DFT results

formula & space group & case & measured & theory & remark & result \\
\hline
Mg2Fe3GeSi2N8 & P1 & - & - & r2SCAN+DMFT at 600 K with a fixed double counting & - & relative change in resistivity for a tenfold reduction in the assumed scattering rate 15 %; thermoelectric power factor S²σ of the paramagnetic phase at 600 K from DMFT 0.2 μW/(cm K²); κ_e(600 K) from paramagnetic DMFT 1.0 W/m-K \\
Cd₃Ga₂As₂Se₂S & Imm2 & - & - & r2SCAN & - & volume per atom 25 Å³/atom \\
KBaPb₂Hf₂TiTaS₁₂ & P-1 & - & - & HSE06 & - & calculated band-gap energy 1.4 eV \\
Zr₆AsS₄ & C2/m & - & - & r2SCAN & - & formation energy from the elements -1.4 eV/atom \\
HfSe₂S & P2₁/m & temperature: 300 & - & r2SCAN+rVV10 & - & lattice thermal conductivity along the most conductive direction at 300 K (BTE, r2SCAN) 3.58 W/m-K; isotopically pure average lattice thermal conductivity at 300 K (r2SCAN, BTE) 2.03 W/m-K; 4ph scattering rate Γ_4ph normalised by the total rate for heat-carrying modes at 300 K (BTE with r2SCAN force constants) 23.2 %; phonon mean free path at 50% cumulative lattice thermal conductivity at 300 K (BTE, r2SCAN) 5.8 nm \\
RuIr₂ZnGa₂Ge₂ & Pnn2 & temperature: 300 & - & Boltzmann equation in the hybrid HSE06 & k-mesh untested & Tr(κ_ph)/3 at 300 K at the HSE06 level 1.71 W/m-K; lattice contribution to the thermal conductivity at 300 K, minimized over direction (Boltzmann equation, HSE06 hybrid functional) 1.47 W/m-K; lattice thermal conductivity anisotropy ratio κ_max/κ_min at 300 K (BTE, HSE06) 1.36 \\
MgAl₂Si₄C₆ & P-3m1 & carriers: holes & - & a model fitted to full electron-phonon transport (PBEsol, on bands fitted to HSE06's) & - & highest direction-averaged hole power factor (PF), modeled by a fit to full matrix elements 9.6 μW/(cm K²) \\
CeCuS₂ & P2₁/c & - & volume = 20.40 Å³/atom (diffraction) & r2SCAN & - & volume per atom 20 Å³/atom \\
Ti₄B₂S₃ & P-6m2 & - & - & r2SCAN & - & bulk modulus B 177 GPa \\
CdAs & Pbca & - & - & r2SCAN & - & net magnetic moment μ 0.0 Bohr magnetons per atom \\
ZnGa₂GeN₄ & Pmn2₁ & - & - & r2SCAN & - & κ_ph,a (300 K, r2SCAN BTE) 89.44 W/m-K; lattice contribution to the thermal conductivity along b at 300 K (Boltzmann transport, r2SCAN meta-GGA) 92.52 W/m-K; κ_L,c(300 K) from DFT (r2SCAN) + phonon BTE 97.24 W/m-K; phonon mean free path at 50% cumulative lattice thermal conductivity at 300 K (BTE, r2SCAN) 583.6 nm; isotopically pure average lattice thermal conductivity at 300 K (r2SCAN, BTE) 101.65 W/m-K; 4ph scattering rate Γ_4ph normalised by the total rate for heat-carrying modes at 300 K (BTE with r2SCAN force constants) 3.7 % \\
CsKSn2S3 & R32 & - & - & r2SCAN+rVV10 & - & formation energy from the elements -0.9 eV/atom \\
RhHg₃ & Cmmm & - & - & r2SCAN+rVV10 & - & net magnetic moment μ 0.0 Bohr magnetons per atom \\
Al2Si2O7 & Fdd2 & - & - & r2SCAN & - & modulus of rigidity 88 GPa; tensile modulus 225 GPa \\
WSi₂ & C222 & - & - & PBEsol & - & decomposition energy ΔE_d (compound minus competing phases) 21 meV atom⁻¹; total density of states (TDOS) at E_F 0.07 per eV per atom \\
CoBe₂Si₃ & I4cm & - & - & r2SCAN & - & volume per atom 12 Å³/atom \\
Si₁₂C₁₃P(210) surface & I-4 & - & - & r2SCAN & - & work function Φ 4.9 eV \\
LiBe6 & R-3 & - & - & r2SCAN & - & mass density 1.70 g/cm3; decomposition energy ΔE_d (compound minus competing phases) 123 meV atom⁻¹; E_coh 3.36 eV/atom; total density of states (TDOS) at E_F 0.16 per eV per atom \\
Be₃PtTe₄ & P4₂/mmc & temperature: 300 & - & Boltzmann equation in r2SCAN+rVV10 & - & mean κ_lat at T = 300 K obtained by solving the phonon Boltzmann equation with r2SCAN force constants 23.35 W/m-K; lowest directional κ_L at 300 K (r2SCAN+vdW) 7.93 W/m-K; r2SCAN+rVV10 anisotropy ratio (max/min) of the lattice thermal conductivity at 300 K 3.9; r2SCAN+vdW average phonon linewidth-to-frequency ratio at 300 K 0.3 %; off-diagonal fraction κ_OD/κ_L at 300 K (BTE, r2SCAN) 0.67 % \\
ScGa₂RhO₆ & Cm & - & - & r2SCAN & - & net magnetic moment μ 0.0 Bohr magnetons per atom \\
V2C & Pbcn & (111) surface & - & r2SCAN & - & surface energy 3.0 J/m2 \\
ScInMoO₆ & Pnc2 & elements: In and Sc & - & r2SCAN & - & lowest In–Sc antisite pair formation energy -0.21 eV \\
NaCr₂RhO₈ & C2/m & - & - & r2SCAN+U with independent particles and r2SCAN+U's gap, at long wavelengths & - & zero-frequency birefringence at the independent-particle level 0.369; independent-particle refractive index in the long-wavelength limit 2.74 \\
CaMgSn2S4 & R-3m & - & - & r2SCAN+rVV10 & - & low-frequency dielectric constant 65 \\
Al₂SiO₅ & I4₁/amd & temperature: 600 & - & Boltzmann equation in r2SCAN & - & average κ_L (r2SCAN, 600 K) 8.9 W/m-K; lowest directional κ_L at 600 K (r2SCAN, phonon BTE) 4.70 W/m-K; lattice thermal conductivity anisotropy ratio κ_max/κ_min at 600 K (BTE, r2SCAN) 2.36; average relative linewidth ⟨Γ/ω⟩ at 600 K from the r2SCAN phonon Boltzmann equation 3.66 %; off-diagonal fraction κ_OD/κ_L at 600 K (BTE, r2SCAN) 16.61 % \\
Mg2MnF6 & P-31m & - & - & r2SCAN+U & - & modulus of rigidity 44 GPa; tensile modulus 113 GPa \\
Co2NiB & Pnma & - & - & r2SCAN & - & calculated band-gap energy 0.0 eV \\
YSiF & Cmcm & spin-orbit: if heavy & - & r2SCAN & - & phonon-limited resistivity at 300 K along the most conductive direction (r2SCAN, with any spin-orbit correction) 28.67 μΩ·cm; resistivity anisotropy ρ_max/ρ_min (r2SCAN, with any spin-orbit correction) 15.30; phonon contribution to the resistivity at 77 K from Ziman's formula with the r2SCAN functional and any spin-orbit coupling (SOC) correction 5.06 μΩ·cm; temperature coefficient of the phonon-limited resistivity at 300 K (r2SCAN, with any spin-orbit correction) 0.390 % per K; Drude relaxation time at 300 K 16.3 fs; intraband plasma energy at the r2SCAN level 2.58 eV \\
Zr₂Sn & I4/mcm & - & - & r2SCAN & - & bulk modulus B 110 GPa \\
rutile NbO2 & P42/mnm & - & density = 5.9 g/cm³ (rutile type); NbO2 (tetragonal, I41/a): cohesive energy = 6.9272 eV per atom (0 K) & r2SCAN+rVV10 & - & mass density 5.90 g/cm3; decomposition energy ΔE_d (compound minus competing phases) 51 meV atom⁻¹; E_coh 6.92 eV/atom; total density of states (TDOS) at E_F 0.48 per eV per atom \\
Ag₂MgSiTe₄ & I-4 & temperature: 300 & - & Boltzmann equation in r2SCAN+rVV10 & - & mean κ_lat at T = 300 K obtained by solving the phonon Boltzmann equation with r2SCAN force constants 0.85 W/m-K; lowest directional κ_L at 300 K (r2SCAN, phonon BTE) 0.81 W/m-K; lattice thermal conductivity anisotropy ratio κ_max/κ_min at 300 K (BTE, r2SCAN) 1.07; average relative linewidth ⟨Γ/ω⟩ at 300 K from the r2SCAN phonon Boltzmann equation 4.09 %; off-diagonal fraction κ_OD/κ_L at 300 K (BTE, r2SCAN) 10.73 % \\
Nb12SnGe3 & Fm-3 & (210) surface & - & r2SCAN & - & surface energy 2.1 J/m2 \\